{"compound": "hcp Os", "expt.": "a = 2.733, c = 4.319 Å (hcp, 298 K)", "method": "GGA-PBEsol", "lattice parameter along the a axis [Å]": 2.7287, "lattice constant c [Å]": 4.3083}
{"compound": "perovskite BaTiO3 with 6 Ti replaced by Hf in a supercell of 8 formula units", "system": "stress-free crystal modeled by one SQS with P4mm symmetry, pseudocubic lattice constants a ≤ b ≤ c", "method": "GGA-PBEsol", "remark": "not checked against measurements; its symmetry isn't settled", "unit-cell edge length a [Å]": 4.108, "lattice parameter b [Å]": 4.108, "lattice constant c [Å]": 4.149, "Vf.u. [Å^3]": 70.01, "mean interoctahedral B–X–B bond angle [deg]": 177.8}
{"compound": "Y-doped wurtzite Al0.75Sc0.25N with Y on 8.33% of cation sites", "system": "(0001) film, in-plane biaxial strain +1%, a single quasi-random Al32Sc12Y4N48 configuration", "method": "LDA", "remark": "not checked against measurements", "unit-cell edge length a [Å]": 3.298, "c [Å]": 4.895}
{"compound": "polar orthorhombic (Pca21) ZrO2 with Y on 6.25% of the cation sites and compensating vacancies on 1.56% of the O sites", "system": "(001) film at +3% biaxial strain, one quasi-random Zr30Y2O63 cell", "method": "LDA", "remark": "not checked against measurements", "unit-cell edge length a [Å]": 5.377, "lattice constant b [Å]": 5.183, "c [Å]": 4.962}
{"compound": "Hf0.5Zr0.5O2 (polar orthorhombic, No. 29) doped with La on 3.12% of cation sites and F on 1.56% of anion sites", "system": "no applied stress, one SQS realization with cell contents Zr16Hf15LaO63F", "method": "r²SCAN", "remark": "not checked against measurements", "unit-cell edge length a [Å]": 5.285, "lattice constant b [Å]": 5.074, "c [Å]": 5.104}
{"compound": "wurtzite GaN co-doped with Mg (16.7% of cation sites) and Ge (16.7% of cation sites)", "system": "no applied stress, one SQS realization with cell contents Ga32Mg8Ge8N48", "method": "r²SCAN", "remark": "not checked against measurements", "unit-cell edge length a [Å]": 3.204, "c [Å]": 5.194}
{"compound": "Rh2MoO6", "space_group": "P42/mnm", "expt.": "a = 4.606, c = 9.063 Å (diffraction)", "method": "r²SCAN", "lattice parameter along the a axis [Å]": 4.606, "lattice constant c [Å]": 9.082}
{"compound": "zinc blende Al0.83Sc0.17N with Lu on 2.08% of the cation sites", "system": "stress-free, one quasi-random Al39Sc8LuN48 cell", "method": "LDA", "remark": "not checked against measurements", "unit-cell edge length a [Å]": 4.434}
{"compound": "zinc blende Ga0.75Sc0.25N doped with 4.17% B on the cation sites", "system": "no applied stress, one SQS realization with cell contents Ga34Sc12B2N48", "method": "r²SCAN", "remark": "not checked against measurements", "unit-cell edge length a [Å]": 4.556}
{"compound": "wurtzite Al0.583Ga0.417N, 180° domain wall, (10-10) wall plane", "system": "zigzag-type IDB*, one random solid-solution snapshot, N = 216 sites", "method": "r2SCAN+rVV10", "unit-cell parameter a in the single-domain state [Å]": 3.132, "single-domain lattice parameter c [Å]": 5.066}
{"compound": "zinc blende Ga0.75Sc0.25N doped with 8.33% In on the cation sites", "system": "no applied stress, one SQS realization with cell contents Ga32Sc12In4N48", "method": "LDA", "remark": "not checked against measurements", "unit-cell edge length a [Å]": 4.583}
{"compound": "rutile TiO2 with 1 Ti replaced by Ga and 1 interstitial lithium in a supercell of 8 formula units", "system": "lowest-energy configuration found, zero stress, space group P-1, axes of the ideal rutile cell with a ≤ b", "method": "r2SCAN+rVV10", "remark": "not checked against measurements", "unit-cell edge length a [Å]": 4.555, "lattice parameter b [Å]": 4.688, "lattice constant c [Å]": 2.940, "Vf.u. [Å^3]": 31.39, "largest departure of a unit-cell angle from 90° [deg]": 0.3}
{"compound": "o-ZrO2 (Pca2₁, polar)", "system": "(001)-oriented film, -3% biaxial strain", "method": "GGA-PBEsol", "remark": "not checked against measurements", "unit-cell edge length a [Å]": 5.099, "lattice constant b [Å]": 4.899, "c [Å]": 5.181}
{"compound": "Y3Pd2", "space_group": "R-3", "method": "r²SCAN", "remark": "a lower, magnetic state may exist", "unit-cell parameter a referred to hexagonal axes [Å]": 8.771, "c (hexagonal axes) [Å]": 16.571}
{"compound": "Pca2₁ HfO2 with 3.12% Ca on cation sites, compensated by vacancies on 1.56% of O sites", "system": "no applied stress, one SQS realization with cell contents Hf31CaO63", "method": "GGA-PBEsol", "remark": "not checked against measurements", "unit-cell edge length a [Å]": 5.232, "lattice constant b [Å]": 5.021, "c [Å]": 5.061}
{"compound": "Al0.67Sc0.33N in the sodium chloride structure with Be occupying 6.25% of the cation positions and 2.08% of the N positions left vacant to balance the charge", "system": "no applied stress, one SQS realization with cell contents Al29Sc16Be3N47", "method": "r²SCAN", "remark": "not checked against measurements", "unit-cell edge length a [Å]": 4.222}